First-principles data

When ZnCd2Al2Se6 in P1 is calculated with HISS, the computed smallest direct gap is 2.928 eV.
When MgZnSSe in Pmm2 (at 2 GPa) is calculated with DFT-HSE06, the computed smallest direct gap is 3.299 eV.
We ran r2SCAN+D3(BJ) on ZrPt2S2Se4 in P3m1, trigonal (remark: doubtful: the gap is so narrow that the bands may be crossed or inverted) and found that its computed smallest direct gap is 0.754 eV.
When InS in R-3m (-1% biaxial strain in the (0001) plane) is calculated with B1WC, the computed smallest direct gap is 1.795 eV. Experimentally, unstrained InS (orthorhombic, Pnnm) has a smallest direct gap of 2.58 eV (single crystal, 10 K, optical absorption).
When ordered AlP0.5Sb0.5 in Pmc2_1, orthorhombic (ε_biax = -1% in the (001) plane) is calculated with DFT-HSE06, the computed smallest direct gap is 1.467 eV.
We ran DFT-HSE06 on LaSb2O4Cl in P4/mmm, tetragonal and found that its computed smallest direct gap is 2.538 eV.
We ran DFT-HSE06 on Pb2Sn2HgSe5 in Cm, monoclinic and found that its computed smallest direct gap is 0.881 eV and its hole mass (harmonic mean over directions) is 0.217 m_e.
We ran HISS on Zn3CdAl2P2N8 in P1, triclinic and found that its computed smallest direct gap is 4.604 eV and its hole mass (harmonic mean over directions) is 1.161 m_e.
When LaAuS2 in P2_1/m, monoclinic (uniaxial strain ∥ [100]: +3.6%) is calculated with HSEsol, the computed smallest direct gap is 2.252 eV.
When ordered ZnS0.8Te0.2 in R3m, rhombohedral (at 4.5 GPa) is calculated with M06, the computed smallest direct gap is 1.820 eV.
When 2H-GaS is calculated with rVV10, the computed smallest direct gap is 1.073 eV. Experimentally, GaS (P63/mmc) has a smallest direct gap of 3.05 eV (hexagonal).
We ran DD-r2SCANH on β-Bi2Ti4O11 (ε_biax = -2% in the (001) plane) and found that its computed smallest direct gap is 4.324 eV.
When YGaAl2N4 in Pmm2, orthorhombic (in the ScGaAl2N4 lattice) is calculated with r2SCAN+SOC, the computed smallest direct gap is 3.014 eV.
We ran DFT (LDA) on GaAl2N3 in I-4m2, tetragonal (uniaxial strain ∥ [100]: +0.8%) and found that its computed smallest direct gap is 3.289 eV. In the lab, GaAl2N3 (alloy, P63mc) shows a band gap of 4.87 eV (film, optical transmittance and reflectance).
We ran HISS on Mg3GeSe4 in I-42m, tetragonal (in the Mg3SnSe4 lattice) and found that its computed smallest direct gap is 2.775 eV.
When HfV2O4 in I4_1/amd, tetragonal is calculated with DFT-r2SCAN, the computed smallest direct gap is 1.953 eV.
We ran evGW0@PBEsol on orthorhombic perovskite LaScO3 (ε_biax = +0.8% in the (001) plane) and found that its computed smallest direct gap is 7.190 eV. When unstrained LaScO3 (Pnma) is measured, the band gap is 6.0 eV (onset of optical conductivity).
We ran TASK on W3MoS5Se3 in P3m1, trigonal (uniaxial strain ∥ [11-20]: +1.6%) and found that its computed smallest direct gap is 1.185 eV.
We ran AM05 on MgZrN2 in I4_1/amd, tetragonal (ε_biax = -2% in the (001) plane) and found that its computed smallest direct gap is 0.515 eV.
When FrCdCl3 in Pm-3m (+2.25% shear strain between [110] and [001]) is calculated with DD-RSH-CAM, the computed smallest direct gap is 5.108 eV.
When SrSnHgO2I2 in Cm, monoclinic is calculated with DFT-HSE06, the computed smallest direct gap is 3.029 eV.
We ran DFT-HSE06 on Sc5In3N8 in Pmmm and found that its computed smallest direct gap is 1.856 eV.
When Mg6TiO8 in Fm-3m (+0.75% uniaxial strain along [001]) is calculated with r2SCAN+rVV10, the computed smallest direct gap is 4.129 eV.
When Cd2YPO6 in R-3, rhombohedral is calculated with QSGW, the computed smallest direct gap is 4.579 eV.
When LaThN2I in P21/m (at 3 GPa) is calculated with DFT-PBEsol, the computed smallest direct gap is 2.119 eV.
We ran DFT-HSE06 on Li2Ga2Se3Te in C2, monoclinic (ε_biax = +2% in the (010) plane) and found that its computed smallest direct gap is 2.877 eV.
When KAuH2 in Immm, orthorhombic is calculated with vdW-DF-cx, the computed smallest direct gap is 1.433 eV.
When Cu2SiS3 in Imm2, orthorhombic (ε_biax = -0.75% in the (010) plane) is calculated with DFT (LDA), the computed smallest direct gap is 0.265 eV. Experimentally, unstrained Cu2SiS3 (Cc) has a band gap of 2.56 eV (powder).
We ran PBEsol+SOC on cubic CsPbCl3 in Pm-3m, cubic and found that its computed smallest direct gap is 0.592 eV.
We ran DFT-HSE06 on InGa2P2Sb in Cm, monoclinic and found that its computed smallest direct gap is 1.179 eV and its hole mass (harmonic mean over directions) is 0.161 m_e.
When In4Ga3P7 in R3m, rhombohedral is calculated with GW (G₀W₀@r2SCAN), the computed smallest direct gap is 1.597 eV.
We ran AM05 on Fr2CaZnI6 in P-3m1, trigonal and found that its computed smallest direct gap is 2.115 eV.